{"formula": "monoclinic Ag6Si2O7 (silver pyrosilicate)", "sg": "P2/c, no. 13", "expt.": "volume 13.57 Å³/atom (diffraction)", "xc": "DFT (r2SCAN)", "average volume per atom [A^3/atom]": 13.4}
{"formula": "monoclinic B3O4NH2", "sg": "C2, no. 5", "xc": "hybrid DFT (HSE06)", "average volume per atom [A^3/atom]": 6.3}
{"formula": "ThCr2Si2-type ScCo2Si2", "xc": "DFT (r2SCAN)", "formation energy [eV/atom]": -0.72}
{"formula": "RbAgCl3", "sg": "I4/mmm", "xc": "HSEsol", "net spin moment [μB/atom]": 0.00}
{"formula": "hexagonal Mg9B2N8", "sg": "P63/mmc, no. 194", "xc": "r2SCANh", "formation energy [eV/atom]": -0.99}
{"formula": "triclinic AgPb2(PO4)2", "sg": "P-1, no. 2", "xc": "DFT (r2SCAN)", "net spin moment [μB/atom]": 0.00}
{"formula": "LiSrAlF6", "sg": "F-43m", "xc": "DFT (PBE)", "formation energy [eV/atom]": -3.52}
{"formula": "orthorhombic CdIrTe2Cl", "sg": "Pca21, no. 29", "xc": "r2SCAN+rVV10", "formation energy [eV/atom]": -0.60}
{"formula": "monoclinic MnBr2 (manganese(II) bromide)", "sg": "C2/m, no. 12", "case": "transition: Curie", "xc": "r2SCAN+U fit to orders, mean field", "MFA Curie temperature from a fit to different magnetic orderings [K]": 80}
{"formula": "AgAlTe2", "sg": "I-42d", "expt.": "band gap 2.3 eV", "xc": "hybrid DFT (HSE06)", "calculated smallest direct gap [eV]": 2.09, "theoretical density [g cm⁻³]": 5.25, "energy relative to competing phases [meV per atom]": -71}
{"formula": "tetragonal BaGa2Te4", "sg": "I422, no. 97", "xc": "DFT (r2SCAN)", "formation energy [eV/atom]": -0.94}
{"formula": "Zr5Ti3Mo2Cu2", "sg": "P4/mmm", "xc": "DFT (r2SCAN)", "formation energy [eV/atom]": -0.05}
{"formula": "rhombohedral U3Os3Pt2Si", "sg": "R3m, no. 160", "xc": "DFT (r2SCAN)", "formation energy [eV/atom]": -0.54}
{"formula": "hexagonal YCo3B2", "sg": "P6/mmm, no. 191", "xc": "DFT (r2SCAN)", "maximum local moment m_max [Bohr magnetons]": 0.62, "magnetization [T]": 0.00, "absolute spin polarisation at the Fermi level [%]": 0.0, "lowest energy among non-FM spin configurations, referenced to FM [meV per magnetic atom]": -16.2}
{"formula": "monoclinic Na2CrTe2", "sg": "C2/m, no. 12", "xc": "r2SCAN+rVV10", "calculated smallest direct gap [eV]": 0.21}
{"formula": "trigonal FeTi2N3", "sg": "P-3m1, no. 164", "xc": "DFT (r2SCAN)", "theoretical density [g cm⁻³]": 5.63, "atomisation energy per atom [eV/atom]": 6.04, "Fermi-level density of states [per eV per atom]": 0.46}